Simulation summary

trigonal CaFCl (P3m1, No. 156) was studied in LDA, where its atomic volume equals 18.8 Å^3/atom. Experiment gives CaFCl (P4/nmm) a volume of 17.23 Å³/atom (diffraction).

Within PBE0@PBE, the (001) face of tetragonal sodium lutetium oxide (NaLuO₂) (I4₁/amd, No. 141) (t_film = 10.1 Å) is found to have an electron affinity (EA) of 0.98 eV.

The (0001) surface of ilmenite-type MgGeO3 (R-3) (4.6 Å film) was studied in PBEsol, where its E_vac − E_VBM equals 5.06 eV.

The (010) face of orthorhombic Li-Bi compound LiBi₂ (Cmcm, No. 63) (t_film = 15.3 Å) was studied in rVV10, where its WF equals 4.07 eV.

Within PBE, the (100) surface of TiSnAs2Te2 (Imm2) (5.5 Å film) is found to have a mean NN distance of 2.707 Å, a height difference between the highest and lowest nuclei in the film of 4.659 Å and a minimum distance between any two atoms of 2.445 Å.

The (110) face of orthorhombic zirconium titanium silicide (ZrTiSi₄) (F222, No. 22) (t_film = 8.6 Å) was studied in PBE, where its specific surface energy equals 1.98 J/m^2.

A15 Nb3Al (Pm-3n) was studied in r2SCAN, where its electronic DOS in a window of about ±0.4 eV centered on the Fermi energy equals 1.179 states/eV per atom.

Within PBEsol, B_{O} in tetragonal silver oxide (AgO) (P4₂/mmc, No. 131) (25% B doping, -0.8% biaxial strain in the (001) plane) is found to have a unit-cell parameter a of 3.201 Å, a lattice parameter c of 5.527 Å, an average distance from the dopant site to its 4 nearest neighbors of 2.097 Å and a ΔV/V (per-atom volumes) of 0.058 %.

Within r²SCAN+rVV10, the (112̄0) face of trigonal gallium aluminum antimonide (GaAlSb₂) (P3m1, No. 156) (t_film = 4.4 Å) is found to have a calculated minimum direct energy gap of 1.639 eV.

Within PBEsol+SOC, fcc Ac is found to have an electronic DOS in a window of about ±0.4 eV centered on the Fermi energy of 1.666 states/eV per atom.

cubic perovskite RbMgF3 (Pm-3m) was studied in PBE, where its unit-cell parameter a equals 4.122 Å.

Within r2SCAN, tetragonal Cu₃Ba₂YO₆ (P4/mmm, No. 123) is found to have an electronic DOS in a window of about ±0.4 eV centered on the Fermi energy of 0.227 states/eV per atom.

The (101) surface of Na4SSe (P4/mmm) (11.5 Å film) was studied in PBE+D3(BJ) (remark: doubtful: it includes the strain energy of another functional's geometry), where its specific surface energy equals 0.40 J/m^2.

Within PBE, the (100) face of tetragonal titanium iridium oxide (TiIrO₄) (I4̄m2, No. 119) (t_film = 7.7 Å) is found to have an electronic DOS in a window of about ±0.2 eV centered on the Fermi energy of 0.350 states/eV per atom.

Within RPBE+D3, an isolated sheet of orthorhombic Al₂PCl (Pmn2₁, No. 31) (number of layers: 1) is found to have a cleavage energy E_cl of 0.12 J/m^2.

Within RPBE, the (110) surface of CrAu4 (I4/m) (9.3 Å film) (remark: doubtful: it includes the strain energy of another functional's geometry) is found to have a specific surface energy of 1.09 J/m^2.